{"compound": "B2 CsCl", "system": "4.5 GPa", "measured": "CsCl (Pm-3m) at ambient pressure: band gap = 8.3 eV", "method": "GW (G0W0 from PBE)", "theoretical Eg (direct) [eV]": 7.398}
{"compound": "Li3In2", "space_group": "R-3m", "method": "DFT (PBEsol)", "average DOS within approximately ±0.2 eV of the Fermi level [states/eV per atom]": 0.208, "Drude plasma energy ħω_p averaged over directions [eV]": 5.428, "in-plane Drude plasma frequency [eV]": 5.796, "ħω_p,c [eV]": 4.604, "bulk resistivity × MFP, directional mean [10⁻¹⁶ Ω m²]": 16.83, "resistivity–mean free path product in the basal plane [10⁻¹⁶ Ω m²]": 14.88}
{"compound": "Zn3STe2", "space_group": "I-4m2, no. 119", "method": "DFT (PBEsol)", "formation energy from the elements [eV/atom]": -0.5}
{"compound": "wurtzite CuI", "space_group": "P63mc", "measured": "CuI (F-43m): bulk modulus = 36.6 GPa (powder, high-pressure neutron diffraction)", "method": "PET-OMAD-S (machine-learned potential)", "compression modulus [GPa]": 48}
{"compound": "AlB2-type HfB2", "space_group": "P6/mmm", "system": "+1.5% shear strain between [1-100] and [11-20]", "method": "DFT (PBEsol)", "electron-phonon mass enhancement parameter λ": 0.124, "electronic mean free path at T = 300 K [nm]": 48.73}
{"compound": "chalcopyrite CuInS2", "space_group": "I-42d, no. 122", "measured": "bulk modulus = 75 GPa", "method": "DFT (PBEsol)", "compression modulus [GPa]": 76}
{"compound": "Hf2N2S", "space_group": "P-3m1, no. 164", "system": "3 GPa", "method": "HSE06@PBE", "theoretical energy gap [eV]": 1.9}
{"compound": "KO3Br", "space_group": "R3m, no. 160", "measured": "a = 6.02, c = 8.16 Å (G0_7 type)", "method": "r2SCAN meta-GGA", "remark": "doubtful", "cell parameter along the c axis [Å]": 8.200}
{"compound": "berndtite (SnS2)", "space_group": "P-3m1, no. 164", "system": "-0.5% biaxial strain parallel to (0001)", "measured": "unstrained SnS2 (CdI2 type (C6), P-3m1): smallest direct gap = 2.88 eV (direct transition, optical absorption)", "method": "PBE0@PBE", "theoretical Eg (direct) [eV]": 3.415}
{"compound": "MgS", "space_group": "Fm-3m", "system": "on the lattice of MgSe", "method": "HSE06@PBE", "theoretical Eg (direct) [eV]": 3.769}
{"compound": "K3P", "space_group": "Fm-3m, no. 225", "method": "DFT (PBEsol)", "compression modulus [GPa]": 17}
{"compound": "fluorite-type SrCl2", "space_group": "Fm-3m, no. 225", "system": "-1.5% [111] uniaxial strain", "measured": "unstrained SrCl2 (cubic, Fm-3m): a = 6.994 Å, density = 3.052 g/cm³ (298 K)", "method": "DFT (PBEsol)", "length of lattice vector a [Å]": 6.894, "crystal density [g/cm³]": 3.215, "mean nearest-neighbor separation [Å]": 2.959, "distance from chlorine to the closest atom in its first coordination shell [Å]": 2.959, "distance from Cl to its farthest first-shell neighbor [Å]": 2.994, "average strain perpendicular to the loading direction [%]": 0.570}
{"compound": "Mo2N", "space_group": "P42/mnm, no. 136", "system": "at the lattice parameters of Ti2N", "method": "r2SCAN meta-GGA", "mean nearest-neighbor separation [Å]": 1.999, "average Mo-site bond length (3 nearest neighbors) [Å]": 2.085}
{"compound": "beta-PbO2", "space_group": "P42/mnm", "measured": "formation enthalpy = -277.4 kJ/mol, or -0.9584 eV/atom (tetragonal, 298 K)", "method": "LAK", "remark": "doubtful: it includes the strain energy of another functional's geometry", "formation energy from the elements [eV/atom]": -1.1}
{"compound": "fluorite-type AuGa2", "method": "PET-OMAD-S (machine-learned potential)", "compression modulus [GPa]": 84}
{"compound": "CoB", "space_group": "Pnma, no. 62", "measured": "volume = 7.86 Å³/atom (diffraction)", "method": "DFT-LDA", "average volume per atom [Å³/atom]": 7}
{"compound": "Rb3W", "space_group": "Fm-3m", "method": "DFT (PBE)", "formation energy from the elements [eV/atom]": 2.0}
{"compound": "LaCu2", "space_group": "P6/mmm, no. 191", "system": "+1.6% [0001] uniaxial strain", "method": "DFT (PBEsol)", "average DOS within approximately ±0.2 eV of the Fermi level [states/eV per atom]": 0.599, "average Fermi velocity [10⁵ m/s]": 5.488, "Drude plasma energy ħω_p averaged over directions [eV]": 5.235, "in-plane Drude plasma frequency [eV]": 5.628, "ħω_p,c [eV]": 4.344, "bulk resistivity × MFP, directional mean [10⁻¹⁶ Ω m²]": 11.01}
{"compound": "tetragonal PdO", "system": "5 GPa", "method": "RPBE", "minimum optical phonon frequency ω_min at the Γ point (imaginary modes negative) [1/cm]": 149.3}
{"compound": "ZnSiN2", "space_group": "R3m, no. 160", "method": "PBE+D3(BJ)", "average electron effective mass [mₑ]": 0.23}
{"compound": "ScAgS2", "space_group": "P3m1", "method": "DFT (PBEsol)", "average volume per atom [Å³/atom]": 20}
{"compound": "TiGe", "space_group": "P63/mmc, no. 194", "method": "SCAN", "average DOS within approximately ±0.2 eV of the Fermi level [states/eV per atom]": 0.278}
{"compound": "zinc-blende InP", "space_group": "F-43m", "system": "-1% biaxial strain in the (001) plane", "measured": "unstrained InP (F-43m): volume = 25.27 Å³/atom (diffraction)", "method": "DFT-LDA", "average volume per atom [Å³/atom]": 24}
{"compound": "PtCu2Al", "space_group": "Fm-3m, no. 225", "method": "PW91", "remark": "doubtful: the cell is unstable against strain in DFT", "elastic tensor component C11 [GPa]": 142.7, "elastic tensor component C12 [GPa]": 170.2, "elastic tensor component C44 [GPa]": 77.26}
{"compound": "CaGaSiH", "space_group": "P3m1, no. 156", "system": "-1.5% biaxial strain parallel to (0001)", "method": "MACE-MPA-0 (machine-learned potential)", "remark": "without LO-TO splitting", "highest phonon wavenumber at q = 0 (without LO–TO splitting) [1/cm]": 1167}
{"compound": "AlB2-type NbB2", "system": "+0.5% [0001] uniaxial strain", "measured": "unstrained NbB2 (P6/mmm): band gap = 0 eV (a metal, no gap)", "method": "r2SCAN meta-GGA", "theoretical energy gap [eV]": 0.0}
{"compound": "antifluorite Rb2S", "space_group": "Fm-3m, no. 225", "system": "+1.2% biaxial strain parallel to (110)", "method": "PET-OMat-S (machine-learned potential)", "strain energy [meV atom⁻¹]": 1.031, "average of the two in-plane principal stresses (tension taken as positive) [GPa]": 0.328}
{"compound": "Ag", "space_group": "Fm-3m, no. 225", "measured": "volume = 17.06 Å³/atom (diffraction)", "method": "DFT-LDA", "average volume per atom [Å³/atom]": 16}
{"compound": "NiSi3P4", "space_group": "I-42m, no. 121", "measured": "volume = 17.22 Å³/atom (diffraction)", "method": "r2SCAN meta-GGA", "average volume per atom [Å³/atom]": 17}
{"compound": "AgInSn", "space_group": "R3m, no. 160", "method": "DFT (PBEsol)", "average volume per atom [Å³/atom]": 23}
{"compound": "GaAl3N4", "space_group": "I-42m, no. 121", "method": "GLLB-SC", "average electron effective mass [mₑ]": 0.30}
{"compound": "cubic Laves phase ScNi2", "method": "DFT (PBEsol)", "compression modulus [GPa]": 158}